Computed values

compound, symmetry, case, functional, mean atomic volume [Å³ per atom], lab value
Ti2N2O, Cmc2_1, -, r2SCAN, 16, -
La2ZnTiO6 (lanthanum zinc titanate), R-3, -, PBEsol, 12, La2ZnTiO6 (P21/c): volume 12.33 Å³/atom (diffraction)
WNbTa2O8, C2/m, "biaxial ε_∥ = -2.4%, (001) plane", PBE, 12, -
CuAu-ordered InGaSb2, P-4m2, -, revPBE, 34, -
ordered PbGe0.5Si0.5O4, Cmm2, "biaxial ε_∥ = +1.5%, (010) plane", PBEsol, 11, -
cubic LaCoO3, Pm-3m, at 3 GPa, PBEsol, 11, LaCoO3 (Pm-3m) at ambient pressure: volume 11.15 Å³/atom (diffraction)
rock-salt PbSe, Fm-3m, +2% biaxial strain in the (111) plane, RPBE, 32, "unstrained PbSe (Fm-3m): volume 28.67 Å³/atom (298 K, diffraction)"
LaAgO3, Pm-3m, at 15 GPa, PBEsol, 12, -
Al2Ga3InP6, P3m1, -, PET-OMAD-S (machine-learned potential), 21, -
LaAlO3 (lanthanum aluminate), Imma, "biaxial ε_∥ = +2.4%, (001) plane", PBEsol, 11, unstrained LaAlO3 (Pm-3m): volume 11.08 Å³/atom (diffraction)
PbZrO3, P4mm, -, LAK, 15, "PbZrO3 (Pbam): volume 14.27 Å³/atom (100 K, diffraction)"
MoVS2Se2, P3m1, -, PBE+D3(BJ), 18, -